When TaFeO<sub>4</sub> (Cm, monoclinic) is calculated with HSE06, the calculated band gap E<sub>g</sub> is 3.51 eV. We ran GW (G₀W₀@HSE06) on ZnNa<sub>2</sub>H<sub>2</sub>O (Cmc2<sub>1</sub>, orthorhombic) and found that its calculated band gap E<sub>g</sub> is 5.79 eV. When V<sub>4</sub>CrMg<sub>2</sub>Cu<sub>2</sub>NaO<sub>16</sub> (C2/m, monoclinic) is calculated with r²SCAN, the calculated band gap E<sub>g</sub> is 0.76 eV. When In<sub>2</sub>Se<sub>3</sub> (R3m, rhombohedral) is calculated with HSE06, the calculated band gap E<sub>g</sub> is 1.34 eV. As measured, it has a band gap of 1.25 eV (alpha (3R), rhombohedral layered, 300 K, scanning tunnelling spectroscopy). When TaGa<sub>2</sub>O<sub>5</sub> (P2<sub>1</sub>/c, monoclinic) (spin polarization neglected) is calculated with r²SCAN, the calculated band gap E<sub>g</sub> is 3.56 eV. We ran r²SCAN on WScMgNaO<sub>6</sub> (R3, rhombohedral) and found that its calculated band gap E<sub>g</sub> is 3.52 eV. When Mo<sub>2</sub>NaKO<sub>6</sub> (P4/mmm, tetragonal) is calculated with HSE06, the calculated band gap E<sub>g</sub> is 0.00 eV. We ran HSE06 on SnCs<sub>4</sub>Ge<sub>8</sub> (I4mm, tetragonal) and found that its calculated band gap E<sub>g</sub> is 2.20 eV.